Calculated properties

* Zr4BN3 (space group Pm-3m, No. 221): the RPA on the bulk modulus (on r2SCAN's orbitals) B0 (RPA) 235 GPa
* Ti2ZrN3 (space group Immm, No. 71): the RPA on the bulk modulus (on r2SCAN's orbitals) B0 (RPA) 267 GPa
* Sc3GeSe2 (space group Immm): the RPA on the bulk modulus (on r2SCAN's orbitals) B0 (RPA) 86 GPa
* α-Al2O3 (space group R-3c): the RPA on the bulk modulus (on r2SCAN's orbitals) B0 (RPA) 258 GPa; vs measured: bulk modulus = 250 GPa (ceramic, 293 K, 99.8% Al2O3, 0.2% MgO, 96% dense)
* TcMoC2 (space group R-3m, No. 166): the RPA on the bulk modulus (on r2SCAN's orbitals) B0 (RPA) 352 GPa
* ZnIrRh2MgY (space group Cm, No. 8): the RPA on the bulk modulus (on r2SCAN's orbitals) B0 (RPA) 151 GPa
* anatase-type ZrO2 (space group I41/amd, No. 141): the RPA on the bulk modulus (on r2SCAN's orbitals) B0 (RPA) 185 GPa; vs measured: ZrO2 (P21/c): bulk modulus = 159 GPa (powder, 298 K, synchrotron X-ray diffraction under hydrostatic pressure)
* ZnZr2N (space group Cmcm, No. 63): the RPA on the bulk modulus (on r2SCAN's orbitals) B0 (RPA) 149 GPa
* Zn3Hf (space group Imma, No. 74): the RPA on the bulk modulus (on r2SCAN's orbitals) B0 (RPA) 112 GPa
* Rb2CsAs (space group Fm-3m, No. 225): the RPA on the bulk modulus (on r2SCAN's orbitals) B0 (RPA) 16 GPa
* CdHgRh (space group Pmmm, No. 47): the RPA on the bulk modulus (on r2SCAN's orbitals) B0 (RPA) 102 GPa
* PtIrZr2GeSb (space group Pmm2, No. 25): the RPA on the bulk modulus (on r2SCAN's orbitals) B0 (RPA) 163 GPa